- WVS3Se [P3m1]: optB88-vdW near-Fermi-level density of states (DOS, window half-width ≈ 0.2 eV) 0.346 states/eV per atom, spin polarization ratio near the Fermi energy -46.35 %, largest atomic spin magnetic moment 0.698 μ_B
- ZnRh2Ru [Cmmm]: r²SCAN softest optical mode frequency at q = 0 (negative if unstable) 47.68 cm-1
- ZnCu2I4 [P-42m]: revTPSS calculated band gap 1.58 eV; vs experiment: ZnCu2I4 (I-42m): band gap 3.1 eV (film, optical absorption)
- GaSc2In3N6 [P3m1]: r2SCAN+rVV10 cell volume per atom 11.6 Å^3/atom
- Ni2FeGe [Fm-3m]: r²SCAN near-Fermi-level density of states (DOS, window half-width ≈ 0.2 eV) 0.571 states/eV per atom, mean Fermi velocity ⟨vF⟩ 4.539 10⁵ m/s, spin polarization ratio near the Fermi energy -29.27 %, largest atomic spin magnetic moment 3.090 μ_B
- K2GaH5 [P4/mmm]: HISS c13 11.62 GPa, c33 62.99 GPa, c44 15.60 GPa, ν (Hill average) 0.216, polycrystalline longitudinal elastic wave velocity vl 4.485 km/s, transverse elastic wave velocity in the polycrystal 2.700 km/s
- SnSc2 [P63/mmc]: PBEsol B0 78 GPa
- Ge2In2S5 [P-3m1]: rVV10 softest optical mode frequency at q = 0 (negative if unstable) 32.45 cm-1
- Zn2Pb2STe3 [Pm]: r²SCAN cell volume per atom 30.3 Å^3/atom
- Ga5InTe3Se3 [Cm], +2% strain applied along the [010] axis: HSE06+D3(BJ) calculated min. direct gap 1.465 eV, E_strain 2.327 meV/atom, σ_uniaxial (tensile > 0) 1.368 GPa
- NbAl2 [Pmmn]: r²SCAN calculated density 4.812 g cm⁻³, ⟨dNN⟩ 2.812 Å, cell length a 3.430 Å, cell length b 3.491 Å, lattice parameter c 8.464 Å, average distance from the Nb site to its 12 nearest neighbors 2.929 Å
- AlGaInN3 [Cm]: PBEsol (remark: without LO-TO splitting) maximum zone-center phonon frequency (no LO-TO splitting) 693 cm-1
- Cu2Sc3 [I4/mmm], pressurized to 4 GPa: SOGGA11 near-Fermi-level density of states (DOS, window half-width ≈ 0.2 eV) 1.198 states/eV per atom
- Mg2SeS [P-4m2], (2+2) SL: PBEsol cell volume per atom 24.3 Å^3/atom
- orthorhombic ScLaO3, -1.2% strain applied along the [010] axis: evGW0@r2SCAN calculated band gap 7.06 eV; vs experiment: unstrained ScLaO3 (Pnma): band gap 6.0 eV (onset of optical conductivity)
- GaIn2La3 [P-3m1]: MACE-MPA-0 (machine-learned potential) enthalpy of formation -0.53 eV/atom
- SiSn [Pmna]: r²SCAN cell volume per atom 26.6 Å^3/atom
- SrHfO3 [R-3c]: PBEsol calculated band gap 4.07 eV; vs experiment: SrHfO3 (cubic perovskite, Pm-3m): band gap 6.1 eV
- TiAl3-type Pd3Ta, +3% equibiaxial strain in (001), other strain components zero: revTPSS near-Fermi-level density of states (DOS, window half-width ≈ 0.2 eV) 0.387 states/eV per atom, mean Fermi velocity ⟨vF⟩ 5.038 10⁵ m/s, E_strain 41.22 meV/atom, average in-plane stress (tensile positive) 13.68 GPa
- NiAs-type TiAs [P63/mmc], at 2 GPa: vdW-DF3-opt1 near-Fermi-level density of states (DOS, window half-width ≈ 0.2 eV) 0.796 states/eV per atom, mean Fermi velocity ⟨vF⟩ 3.012 10⁵ m/s
- Sn5Ni4Ge3 [P-43m], +1.6% strain applied along the [001] axis: HISS calculated band gap 0.00 eV
- SnIn2Ag [Cm]: PET-OMAD-S (machine-learned potential) softest optical mode frequency at q = 0 (negative if unstable) 25.43 cm-1
- TaRh2Ru [P4/mmm]: PET-OMat-S (machine-learned potential) softest optical mode frequency at q = 0 (negative if unstable) 123.9 cm-1
- In4AsP3 [Pm-3m]: r2SCAN+D3(BJ) near-Fermi-level density of states (DOS, window half-width ≈ 0.2 eV) 0.572 states/eV per atom